Simulation summary

Compound	Space group	Case	Theory	Remark	Result	experimental value
ordered TiIn<sub>0.8</sub>Ga<sub>0.2</sub>(110) slab	No. 123	8.3 Å film	r²SCAN+D3(BJ)-ATM	-	work function 4.16 eV	-
potassium indium chloride KInCl<sub>3</sub>	No. 148	-	DFT-PBEsol	-	second-order elastic constant C<sub>13</sub> 13.85 GPa; second-order elastic constant C<sub>33</sub> 20.62 GPa; second-order elastic constant C<sub>44</sub> 6.74 GPa; ν<sub>H</sub> 0.359	-
WPd<sub>12</sub> intermetallic	No. 204	-	DFT-r2SCAN	-	DOS within ~0.4 eV of E<sub>F</sub> 1.093 states/eV per atom	-
scandium niobium silicide ScNb<sub>2</sub>Si<sub>2</sub>	No. 127	(100) face, 6.9 Å film	SevenNet-l3i5 (machine-learned potential)	-	surface energy σ 1.96 J/m^2	-
Li<sub>4</sub>SrBi<sub>2</sub> intermetallic	No. 166	(11-20) face, 7.2 Å film	r²SCAN+rVV10	-	surface energy σ 0.76 J/m^2	-
Ga<sub>3</sub>NP<sub>2</sub>(010) slab	No. 44	5.5 Å film	DFT-HSE06	-	surface energy σ 1.00 J/m^2	-
strontium copper nickel phosphide Sr<sub>2</sub>CuNi<sub>3</sub>P<sub>4</sub>	No. 115	neutral Ni<sub>P</sub> (site 2 of 3), 30-atom cell	DFT-r2SCAN	-	average outward movement of the atoms coordinating the defect site 0.104 Å; displacement d<sub>max</sub> of the most displaced host atom 0.190 Å	-
Sc5RhIn4	P4/mmm	(101) surface, 12.5 Å film	DFT-HSE06	doubtful: it includes the strain energy of another functional's geometry	surface energy σ 1.45 J/m^2	-
Zr<sub>2</sub>S<sub>3</sub>OI<sub>4</sub>	No. 1	-	rev-vdW-DF2	-	mixing enthalpy with respect to P-1 ZrS<sub>2</sub>I<sub>2</sub> and P-1 ZrO<sub>2</sub>I<sub>2</sub> -30.40 meV per atom	-
aluminum(III) oxide(010) slab	No. 14	12.0 Å film	DFT-r2SCAN	-	CBM depth below vacuum 3.58 eV	Al2O3 (amorphous): electron affinity = 3 eV
NiSnSb	R-3m	(0001) surface, 21.1 Å film	DFT (LDA)	-	DOS within ~0.2 eV of E<sub>F</sub> 0.517 states/eV per atom	-
palladium telluride Pd<sub>3</sub>Te<sub>2</sub>	-	(010) thin film, about 11 Å thick	DFT-HSE06	-	DOS within ~0.2 eV of E<sub>F</sub> 0.466 states/eV per atom	-
vacancy-ordered double perovskite cesium hexabromostannate(IV)	No. 225	-	PBE0@PBE	-	computed band gap 3.13 eV	-
tetragonal cerium orthoniobate(001) slab	-	5.6 Å film	DFT-PBEsol	-	computed band gap 0.00 eV	bulk CeNbO4 (monoclinic fergusonite, C2/c): band gap = 3.25 eV (powder, 300 K, diffuse reflectance)
LiLa2FeO6	R-3	Pt substituting for Fe, 1 in 4	r²SCAN+rVV10	not the ground state	total magnetization of the cell 10 μ_B; maximum spin magnetic moment on a single atom 2.441 μ_B	-
Sc<sub>2</sub>SiSe(010) slab	No. 63	10.4 Å film	WC	-	DOS within ~0.2 eV of E<sub>F</sub> 0.480 states/eV per atom	-